First-principles data

r2SCAN+rVV10 predicts that beryllium chloride in P42/nmc, No. 137 has an incompressibility of 27 GPa.
DFT (r2SCAN) predicts that TlPt2Fe6LaSb24 in R-3, No. 148 (temperature: 300) has a lattice contribution to the thermal conductivity at room temperature, maximized over direction (Boltzmann equation, r2SCAN functional) of 2.52 W/(m K), a lattice contribution to the thermal conductivity at room temperature (directional average, single isotope per element, r2SCAN + BTE) of 2.46 W/(m K), a relative weight of four-phonon processes in the scattering of heat-conducting phonons at room temperature (r2SCAN Boltzmann transport) of 10.0 %, a Λ50 at room temperature (phonon BTE, r2SCAN) of 50.2 nm, a lattice thermal conductivity κa at room temperature from r2SCAN BTE calculations of 2.52 W/(m K) and a b-axis κl at room temperature obtained by solving the BTE with the r²SCAN functional of 2.52 W/(m K).
r2SCAN+rVV10 gives tungsten trioxide in Pnma, No. 62 a shear modulus of 59 GPa and an elastic modulus (E) of 142 GPa.
DFT (r2SCAN) gives the (100) surface of HgZn2Te3 in Cmc21 an E_surf of 0.20 J m-2.
G₀W₀@PBEsol predicts that L12 Fe3Pt in Pm-3m has an excited-electron lifetime at 2 eV from one-shot GW on top of PBEsol of 2.0 fs, a PBEsol+G₀W₀ inelastic mean free path (IMFP) of 2 eV electrons of 0.7 nm, a PBEsol+G₀W₀ inelastic mean free path (IMFP) of 5 eV electrons of 1.1 nm, a PBEsol+G0W0 quasiparticle lifetime of holes 2 eV below the Fermi level of 2.2 fs, a PBEsol+G₀W₀ inelastic mean free path (IMFP) of 2 eV holes of 0.6 nm and a majority-to-minority electron IMFP ratio λ↑/λ↓ at 2 eV from G₀W₀ with a PBEsol starting point of 25.4.
r2SCAN+U predicts that rutile-type chromium dioxide has a volume per atom of 9.5 Å^3/atom. Measurements on CrO2 (P42/mnm) find a volume of 9.50 Å³/atom (diffraction).
r2SCAN+rVV10 predicts that a (010)-oriented surface of technetium triiodide in Pmmn, No. 59 has an E_surf of 0.14 J m-2.
r2SCAN, of the electrons alone, at long wavelengths predicts that TaLaLiKO5 in P4/nmm, No. 129 has a linear birefringence of 0.056 and a refractive index of 1.861.
DFT (r2SCAN) predicts that ScCaO2 in Fd-3m, No. 227 has a volume per atom of 12.1 Å^3/atom.
DFT (r2SCAN) gives Ca2Ru2O7 in Ima2 a volume per atom of 12.1 Å^3/atom.
r2SCAN's bands fitted to HSE06's (with spin-orbit coupling) gives La2GeS in I41/amd, No. 141 (temperature: 300, bands: hse06, doping: 20) a band gap Eg used in the calculation (HSE06 including spin–orbit interaction, overlap counted as negative) of -0.28 eV.
r2SCAN+rVV10 gives SnTl2TeS2 in Pnma, No. 62 a volume per atom of 30.3 Å^3/atom.